Simulation summary

crystal & space group & system & observed & method & result \\
\hline
rhombohedral HfCuLiBr$_{6}$ & R3 & applied [1$\bar{1}$00]–[0001] shear of +0.75% & - & HSE06+D3(BJ) & calculated smallest direct gap 3.560 eV; energy relative to the unstrained cell 0.032 meV/atom; shear stress 0.048 GPa \\
orthorhombic Al$_{2}$GaN$_{3}$ & Imm2 & P = 12 GPa & Al2GaN3 (alloy, P63mc): band gap = 4.87 eV (film, optical transmittance and reflectance) & revM06 & calculated smallest direct gap 6.503 eV \\
WN2 & Fd-3m & +3.6% biaxial strain in the (001) plane, other dimensions held & - & HSE06 hybrid DFT & calculated smallest direct gap 1.091 eV \\
orthorhombic SnNa$_{2}$Br$_{4}$ & Cmmm & - & - & HSE06 hybrid DFT & calculated smallest direct gap 3.611 eV \\
ilmenite-type MgGeO3 & R-3 & - & MgGeO3 (Pbca): optical gap = 5.68 eV (polycrystal, 295 K, diffuse reflectance) & HISS & calculated smallest direct gap 7.331 eV \\
rhombohedral ordered Cd$_{0.25}$Zn$_{0.75}$S$_{0.75}$Se$_{0.25}$ & R3m & - & - & RS-DDH & calculated smallest direct gap 2.525 eV \\
W3Te5Se & Cm & on the lattice of W3Te5S & - & rVV10 & calculated smallest direct gap 1.065 eV \\
KYSSe & R3m & - & - & r2SCAN meta-GGA & calculated smallest direct gap 3.197 eV \\